Simulation summary

Calculations on the (100) surface of YNi2P2 [I4/mmm] (5.7 Å film) with PBE yield a WF of 3.79 eV.

With LAK, we obtain for a (001)-oriented surface of orthorhombic ZnSn$_{2}$O$_{5}$ [Cmcm] (t$_{film}$ = 10.4 Å) a calculated direct band gap of 1.254 eV.

Calculations on a (111)-oriented surface of diamond cubic Si [Fd$\bar{3}$m] (H-capped slab of thickness 15.7 Å) with r²SCAN yield a calculated band gap of 1.10 eV. In experiments on bulk Si (diamond structure, Fd-3m), the band gap is 1.12 eV.

Calculations on a freestanding sheet of orthorhombic InVSe$_{4}$ [Pmn2$_{1}$] (1 layer thick) with LDA yield a DOS near E$_{F}$ (about ±0.2 eV) of 0.404 states/eV per atom.

Calculations on a (110)-oriented surface of cubic NiSiAs [F$\bar{4}$3m] (t$_{film}$ = 9.9 Å) with revPBE (remark: doubtful: it includes the strain energy of another functional's geometry) yield an E$_{surf}$ of 0.52 J m-2.

Calculations on a neutral Sn vacancy (next to 2 S and 4 Se) in a sheet of SnSSe (27-atom cell) with r²SCAN (remark: doubtful) yield an electron affinity χ of 5.06 eV.

With PET-OMat-S+D3(BJ) (machine-learned potential), we obtain for a freestanding sheet of 3R-WS$_{2}$ (1 layer thick) a cleavage energy of 0.53 J m-2.

With LDA, we obtain for a (010)-oriented surface of monoclinic CuGaSSe [Cc] (t$_{film}$ = 7.8 Å) an ionization potential (IP) of 5.39 eV.

With vdW-DF-cx, we obtain for the (110) surface of Ge2N2O [Cmc21] (9.8 Å film) an electron affinity χ of 4.57 eV.

Calculations on 1T-TiSe2 [P-3m1] with LDA (remark: doubtful: it includes the strain energy of another functional's geometry) yield a heat of formation of -1.15 eV atom⁻¹.

Calculations on 4H-SiC [P63mc] with PBE yield a calculated maximum gap around the Fermi energy of 2.227 eV and a calculated energy gap between occupied and unoccupied states of 2.227 eV. Experimentally, it has a band gap of 3.26 eV (4H polytype).

With PBE+D3(BJ), we obtain for trigonal H$_{2}$CdO$_{2}$ [P$\bar{3}$m1] an atomic volume of 10.0 Å^3/atom. Experiment gives H2CdO2 (Cm) a volume of 9.85 Å³/atom (diffraction).

With PBE+D3(BJ), we obtain for Ta2PdSe6 [C2/m] an average interlayer spacing of 6.051 Å.

With r2SCAN+rVV10, we obtain for a (101)-oriented surface of CuAl2-type Fe$_{2}$B (t$_{film}$ = 8.0 Å) a WF of 4.26 eV. Measurements on Fe2B (I4/mcm) find a work function of 3.3 eV.

With r²SCAN, we obtain for a neutral vacancy on the aluminum sublattice in B3 AlP (54-atom host supercell) an average outward displacement of the defect's nearest neighbors of 0.017 Å and a displacement d$_{max}$ of the most displaced host atom of 0.025 Å.

With PBE, we obtain for a freestanding sheet of GeTe a lattice parameter a of 4.242 Å, a unit-cell edge length b of 6.093 Å, an average nearest-neighbour interatomic distance of 2.738 Å, a geometric thickness (center to center of the outermost atoms) of 3.043 Å and an average distance from Te to its 3 nearest neighbors of 2.832 Å.